Calculated properties

Task: estimate the B3PW91 result for wurtzite zinc monosulfide [No. 186] (initially wurtzite).
Answer: computed lowest direct band-gap energy E_dir 3.389 eV
Experimentally, it has a band gap of 3.91 eV (2H, 2 K, gap at Gamma).

Task: estimate the GGA-PBE result for GdFe2Ge2 [I4/mmm].
Answer: formation energy per atom -0.45 eV per atom

Q: What does MACE-MPA-0 (machine-learned potential) give for 3R-silver chromium dioxide (remark: not the ground state)?
A: The mean atomic volume is 12.7 Å³/atom.
In the lab, it shows a volume of 11.90 Å³/atom (diffraction).

Task: estimate the r2SCAN meta-GGA result for monoclinic AgCu2Ge [No. 6] (in the unit cell of AgCu2Sn).
Answer: average nearest-neighbor distance 2.618 angstrom and mean distance between the germanium site and the 12 closest atoms 2.833 angstrom

Task: estimate the PET-OMat-S (machine-learned potential) result for orthorhombic TiTaMoAl9 [No. 42].
Answer: GH 90.02 GPa, VRH-averaged elastic modulus E 217.8 GPa, VRH Poisson's ratio 0.210, speed of sound (longitudinal, polycrystalline) 6.979 km/s, transverse wave speed cT in a polycrystalline solid 4.229 km/s and Debye characteristic temperature from elastic data 556.8 K

Q: What does PET-OMat-S+D3(BJ) (machine-learned potential) give for trigonal Mo4SSe4Te3 [No. 156] (+2% equibiaxial strain in (0001))?
A: The lowest zone-center optical phonon frequency (negative if imaginary) is 17.47 1/cm.

Task: estimate the DFT-LDA result for tetragonal Co2SSe [No. 99] (in the unit cell of Fe2SSe).
Answer: total magnetic moment per atom 0.08 Bohr magnetons per atom

Q: What does GGA-PBEsol give for Ru2SiO [P-6m2]?
A: The mean density of states in a window of roughly ±0.2 eV centred on EF is 0.949 states/eV per atom.

Q: What does PET-MAD-S 1.6 (machine-learned potential) give for α-trisilicon tetranitride (uniaxial [0001] strain of -1%)?
A: The E_strain is 1.314 meV per atom and the applied uniaxial stress (σ > 0 for tension) is -4.024 GPa.

Task: estimate the GGA-PBE result for Al [Fm-3m].
Answer: elastic stiffness coefficient c44 35.08 GPa, VRH Poisson's ratio 0.323, speed of sound (longitudinal, polycrystalline) 6.668 km/s, transverse wave speed cT in a polycrystalline solid 3.408 km/s and Debye characteristic temperature from elastic data 446.4 K
Experiment gives it a C44 of 28.34 GPa (single crystal, 300 K), a Poisson's ratio of 0.345 (293 K, isotropic aggregate), a longitudinal speed of sound of 6350 m/s, or 6.35 km/s (ultrasonic), a transverse speed of sound of 3111 m/s (isotropic, derived from tabulated elastic moduli) and a Debye temperature of 428 K (referred to 0 K).

Q: What does HSEsol give for a sheet of Cd2PCl (+0.8% uniaxial strain in its plane, at right angles to a shortest lattice vector) (remark: doubtful)?
A: The conduction band minimum below the vacuum level is 4.37 eV.

Task: estimate the DFT-LDA result for NbTi3Si4 [Pmmm] (remark: doubtful: it includes the strain energy of another functional's geometry).
Answer: formation energy per atom -0.58 eV per atom

Q: What does PBE+D3(BJ) give for hexagonal Ga2TeSe [No. 187] (uniaxial [1-100] strain of -0.8%)?
A: The lattice constant a is 3.912 angstrom, the cell length c is 16.29 angstrom, the ρ is 5.297 g/cm³, the average nearest-neighbor distance is 2.508 angstrom, the shortest center-to-vertex distance in the Te coordination polyhedron is 2.635 angstrom and the first-shell Te bond distance (max.) is 2.638 angstrom.

Q: What does PET-OMAD-S (machine-learned potential) give for rhombohedral octalithium stannate (Li8SnO6) [No. 148]?
A: The mean atomic volume is 8.7 Å³/atom.
As measured, it has a volume of 8.77 Å³/atom (diffraction).

Q: What does HSE06@PBE give for rhombohedral AlInO3 [No. 161] (-1.6% equibiaxial strain in (0001))?
A: The computed energy band gap is 4.19 eV.

Q: What does GGA-PBEsol give for Mn2NiS2Se [P3m1] (+2% biaxial strain in the (11-20) plane)?
A: The total magnetic moment per atom is 1.25 Bohr magnetons per atom.